| Compound | Space group | System | Theory | Result | experiment |
|---|---|---|---|---|---|
| TiBO3 (titanium(III) borate) | C2/c | - | r2SCAN+U+rVV10 | mean atomic volume 9.4 A^3/atom | TiBO3 (R-3c): volume 9.42 Å³/atom (diffraction) |
| ZnWN2 | P6_3/mmc | - | DFT (r2SCAN) | E_f -0.41 eV atom⁻¹ | - |
| Tl2PdI4Cl2 | Pc | - | r2SCAN+rVV10 | mean atomic volume 32.5 A^3/atom | - |
| MgTiH4 | P4/mmm | no spin | DFT (r2SCAN) | calculated E_g 0.00 eV | - |
| Na2TiO3 | C2/c | - | hybrid DFT (HSE06) | calculated E_g 3.94 eV | - |
| AuBe | P213 | - | DFT (PBE) | volumetric mass density 13.07 g/cm^3; atomisation energy per atom 3.53 eV atom⁻¹; density of states at the Fermi energy 0.29 per eV per atom | - |
| Ni6AlSe2 | I-4m2 | no spin | DFT (PBE) | shear modulus μ 45 GPa; Young's modulus 122 GPa | - |
| FeRh3O6 | R3 | - | r2SCAN+U | largest local moment 3.89 μB; μ_0M 0.00 T; E(lowest non-FM order) − E(FM) -2 meV per magnetic atom | - |
| cubic dimagnesium germanide | - | - | DFT (r2SCAN) | volumetric mass density 3.12 g/cm^3; energy relative to competing phases -101 meV per atom; atomisation energy per atom 2.79 eV atom⁻¹ | density 3.09 g/cm³ (298 K) |
| UIr2As2 | P4/nmm | - | DFT (PBE) | net magnetization 0.00 μB per atom | - |
| Co3F8 | P-1 | element: Co | r2SCAN+U+V | average Hubbard interaction ⟨U⟩ by the linear-response (LR) method at the r2SCAN level 5.70 eV; average intersite interaction V with the ligands from r2SCAN linear-response theory 0.92 eV | - |
| SrCuBi | P6_3/mmc | - | DFT (r2SCAN) | volumetric mass density 7.20 g/cm^3; energy relative to competing phases 36 meV per atom; atomisation energy per atom 3.30 eV atom⁻¹; density of states at the Fermi energy 0.01 per eV per atom | - |
| Ni2P2O7 (dinickel diphosphate) | P-31m | - | DFT (r2SCAN) | volumetric mass density 3.77 g/cm^3; atomisation energy per atom 5.24 eV atom⁻¹ | Ni2P2O7 (β, C2/m): density 4.1698 g/cm³ (single crystal, 853 K, X-ray density, high-temperature Weissenberg X-ray) |
| Cr(SO4)F | C2/c | - | DFT (PBE) | volumetric mass density 3.23 g/cm^3; atomisation energy per atom 4.68 eV atom⁻¹ | - |
| SrLaCoMnO6 | Cm | - | r2SCAN+U | E_f -2.55 eV atom⁻¹ | - |
| FrCaBr3 | Pm-3m | - | HSEsol | calculated min. direct gap 5.57 eV; volumetric mass density 4.59 g/cm^3; energy relative to competing phases -9 meV per atom | - |
| RbGdTe4 | P4/nbm | - | DFT (r2SCAN) | shear modulus μ 17 GPa; Young's modulus 42 GPa | - |
| AgHgSI | P212121 | - | r2SCAN+D3 | net magnetization 0.00 μB per atom | - |
| NaYTeSe | P2_1/m | - | hybrid DFT (HSE06) | mean atomic volume 28.5 A^3/atom | - |
| AgCoF5 | P4/m | - | r2SCAN+U | net magnetization 0.00 μB per atom | - |
| Li2BeF4 (dilithium tetrafluoroberyllate) | R-3 | - | G0W0 with the Bethe-Salpeter equation (from r2SCAN) | calculated optical band gap (G0W0-BSE) 11.33 eV; G0W0-BSE energy of the first direct exciton 11.33 eV; calculated excitonic binding energy entering the optical bandgap 1.96 eV | - |
| Pb3O4 (trilead tetraoxide) | P4_2/mbc | - | an optimally tuned hybrid with spin-orbit coupling | calculated E_g 2.35 eV | band gap 2.25 eV (red lead) |
| CoRhTe2I2 | Cm | - | hybrid DFT (HSE06) | calculated E_g 1.03 eV | - |
| Sr2NiWO6 (strontium nickel tungstate) | P2 | double counting: following, kelvin: 600 | PBEsol+DMFT at 600 K | relative spectral weight of the magnetic ions at the poorer edge of that gap 6 % | - |